hexagonal Ti3Ir2Si3 (No. 189) by PET-OMAD-S (machine-learned potential) -> VRH shear modulus G 99.52 GPa, E_Hill 249.2 GPa, c11 300.2 GPa, c12 120.0 GPa, c13 87.27 GPa, c33 316.8 GPa
cubic Sr3PbO4 (No. 221) by SevenNet-0 (machine-learned potential) -> formation energy per atom -2.32 eV per atom
LaCuO3 (R-3c), -0.5% biaxial strain in the (10-10) plane by r2SCAN -> unit cell dimension c 13.11 Å, D_calc 7.297 g/cc, mean nearest-neighbour (NN) spacing 2.048 Å, d_min(Cu–first shell) 1.938 Å, distance from Cu to its farthest first-shell neighbor 1.948 Å, perpendicular strain ε⊥ along the (10-10) normal 0.538 %; vs experiment: unstrained LaCuO3 (R-3c): a = 5.499, c = 13.217 Å (diffraction)
monoclinic K3BP2 (No. 15) by PBEsol -> static dielectric constant κ 9.5
Mg2CdZn2S5 (R3m) by HSE06 -> computed direct gap Eg,dir 3.051 eV
monoclinic LiLa2RuO6 (No. 12) by r2SCAN (remark: not the ground state) -> formation energy per atom -2.70 eV per atom
Hf4AgGa (I422) by PET-MAD-S 1.6 (machine-learned potential) -> VRH shear modulus G 44.91 GPa, E_Hill 118.4 GPa, c11 167.6 GPa, c12 84.35 GPa, c13 68.75 GPa, c33 195.6 GPa
tetragonal La2W4SiGe3C2 (No. 107), +0.8% uniaxial strain along [110] by PET-MAD-S 1.6 (machine-learned potential) -> atomic volume 16.8 Å3/atom
orthorhombic Ti2Si (No. 71), on the lattice of Ti2Ga by LDA -> computed band gap 0.00 eV
tetragonal Li2InGaSe4 (No. 82), at 4.5 GPa by r2SCAN -> static dielectric constant κ 7.9
rhombohedral La2Sc3In2N7 (No. 160) by PBEsol -> c13 101.3 GPa, c33 325.4 GPa, c44 76.81 GPa, ν_VRH 0.288, longitudinal sound velocity vl (polycrystalline) 6.523 km s⁻¹, polycrystalline transverse sound velocity 3.562 km s⁻¹
orthorhombic Co2TaAl3 (No. 65) by PET-OMat-S (machine-learned potential) -> atomic volume 13.7 Å3/atom